Crystal & Space group & Case & Method & Remark & Result & measured \\
\hline
orthorhombic CaAg2Sn & Pmmn, #59 & Hf on the Ca site (Hf(Ca)), 1 in 8 & DFT (LDA) & - & electronic DOS in a window of about ±0.4 eV centered on the Fermi energy 0.277 states/eV per atom & - \\
orthorhombic Sc5Ge3 & Fmmm, #69 & - & DFT (r2SCAN) & - & electronic DOS in a window of about ±0.4 eV centered on the Fermi energy 0.942 states/eV per atom & - \\
monoclinic La2Ti2O7 & C2/m, #12 & - & DFT (PBEsol) & - & formation energy from the elements -3.34 eV/atom & - \\
CdSnBiSb & I212121 & - & PET-MAD-S 1.6 (machine-learned potential) & - & G_Hill 16.88 GPa; isotropic Young's modulus in the Voigt–Reuss–Hill (VRH) scheme 44.29 GPa; highest Γ-point phonon frequency of the simulation cell 174.2 cm⁻¹; mixing energy relative to CdSnBi2 and CdSnSb2 in the I-42d structure 2.349 meV atom⁻¹; ν (Hill average) 0.311; isotropic aggregate VP 3.105 km/s & - \\
triclinic ordered Hf0.5Ti0.5S2 & P-1, #2 & - & rVV10 & - & calculated energy gap 0.28 eV & - \\
tetragonal NbRuNiAl & I-4m2, #119 & - & DFT (PBEsol) & - & electronic DOS in a window of about ±0.2 eV centered on the Fermi energy 0.675 states/eV per atom; mean carrier speed at the Fermi energy 2.398 10⁵ m/s; G_Hill 66.49 GPa; isotropic Young's modulus in the Voigt–Reuss–Hill (VRH) scheme 181.0 GPa; elastic stiffness constant C11 254.3 GPa; elastic stiffness constant C12 190.5 GPa & - \\
monoclinic SbSeCl & C2/m, #12 & nanosheet, 4 layers & r2SCAN+D3(BJ) & - & cleavage energy 0.28 J/m2 & - \\
orthorhombic Pu2Pt(010) surface & Pnma, #62 & 8.2 Å film & DFT (r2SCAN) & doubtful: it includes the strain energy of another functional's geometry & surface formation energy 0.86 J/m2 & - \\
tetragonal Ti5NbCo4 & P4/mmm, #123 & - & BEEF-vdW & - & calculated energy gap 0.00 eV & - \\
SrS3 & - & (100) slab, about 13 Å thick & DFT (PBEsol) & - & ionization potential 5.28 eV & - \\
L12 TiIr3 & Pm-3m, #221 & - & optPBE-vdW & - & volume 14.7 Å3/atom & volume 14.36 Å³/atom (diffraction) \\
rhombohedral ordered In0.2Ga0.8As0.4Sb0.6(11-20) surface & R3m, #160 & 4.3 Å film & hybrid DFT (HSE06) & - & conduction band minimum below the vacuum level 3.61 eV & - \\
monoclinic Ga3Al2N2P3 & Cm, #8 & - & HISS & - & calculated largest spacing between adjacent energy levels near the Fermi level 1.271 eV; calculated gap between the highest occupied and lowest unoccupied levels 1.271 eV & - \\
tetragonal Zr4PdAg(110) surface & P4/mmm, #123 & 9.3 Å film & DFT (r2SCAN) & - & work function 3.65 eV & - \\
tetragonal ordered In0.6Ga0.4Te(100) surface & I4/mmm, #139 & 8.6 Å film & hybrid DFT (HSE06) & - & work function 4.62 eV & - \\
monoclinic PdTa2Te6 & C2/m, #12 & neutral Te-site vacancy (V(Te)) (site 1 of 3), 27-atom cell, from the pure elements & hybrid DFT (HSE06) & doubtful: it includes the strain energy of another functional's geometry & energy of formation 2.68 eV & - \\
orthorhombic ordered CdSe0.6Te0.4 & Imm2, #44 & - & Stillinger-Weber (force field) & - & volume 30.1 Å3/atom & - \\
Hf2Si & I4/mcm & Na substituting for Si, 1 in 8 & DFT (PBEsol) & - & electronic DOS in a window of about ±0.4 eV centered on the Fermi energy 0.558 states/eV per atom & - \\
rhombohedral Pt3PdSe8 & R-3m, #166 & nanosheet, 2 layers & r2SCAN+D3(BJ)-ATM & - & calculated smallest direct gap 0.859 eV & - \\
orthorhombic HfTa2NbC4 & Pmm2, #25 & Sn on the Ta site (Sn(Ta)) (site 2 of 2), 1 in 8 & DFT (LDA) & doubtful: it includes the strain energy of another functional's geometry & substitutional energy 5.39 eV & - \\
tetragonal NbRuPt2 & P4/mmm, #123 & - & DFT (PBEsol) & - & elastic stiffness constant C33 458.8 GPa; elastic stiffness constant C44 191.6 GPa; ν (Hill average) 0.273 & - \\
Al2AsP & P4/mmm & - & DFT (LDA) & - & volume 16.7 Å3/atom & - \\
monoclinic CuIn4 & C2/m, #12 & neutral N at an interstitial site (N(i)), 30-atom cell & DFT (r2SCAN) & - & maximum host-atom displacement Δr_max 0.491 Å & - \\
LiMgBN2 & I-4m2 & (100) surface, 7.6 Å film & rMS-RPBEl & doubtful: it includes the strain energy of another functional's geometry & surface formation energy 0.62 J/m2 & - \\